intermetallic W4CuAl5 in P4/mmm; AM05; density of states within about 0.2 eV of the Fermi level 0.608 states/eV per atom
intermetallic Co2FeAl in Fm-3m, -2.4% uniaxial strain along [001]; LDA; density of states within about 0.2 eV of the Fermi level 0.544 states/eV per atom; mean Fermi velocity 3.519 10⁵ m/s; spin polarisation near the Fermi level -19.08 %; largest spin moment on one atom 2.533 μB; energy relative to the unstrained cell 3.801 meV/atom; uniaxial stress, positive in tension -4.479 GPa [experiment: CoFe0.5Al0.5 (Pm-3m): ordered moment = 2.68 μB (film, 10 nm, for Fe, 300 K, XMCD sum rules)]
VZrCN in I41md; r2SCAN; density of states within about 0.2 eV of the Fermi level 0.568 states/eV per atom
antiperovskite SnY3C; LDA; density of states within about 0.2 eV of the Fermi level 0.445 states/eV per atom
titanium niobium carbide TiNbC2 in Pmm2, on the lattice of WNbC2; MS-PBEl; density of states within about 0.2 eV of the Fermi level 0.781 states/eV per atom; mean Fermi velocity 2.795 10⁵ m/s
NbRhCu in I4mm; AM05; density of states within about 0.2 eV of the Fermi level 0.931 states/eV per atom; mean Fermi velocity 2.200 10⁵ m/s
scandium hafnium nitride ScHfN in P3m1; r2SCAN; density of states within about 0.2 eV of the Fermi level 0.672 states/eV per atom; mean Fermi velocity 2.935 10⁵ m/s; Drude plasma energy (mean over directions) 3.354 eV; Drude plasma energy (in the basal plane) 3.715 eV; Drude plasma energy (along c) 2.479 eV; resistivity times mean free path, ρλ (mean over directions) 14.72 10⁻¹⁶ Ω m²
ZrPtS3Te in P3m1; vdW-DF2; density of states within about 0.2 eV of the Fermi level 0.317 states/eV per atom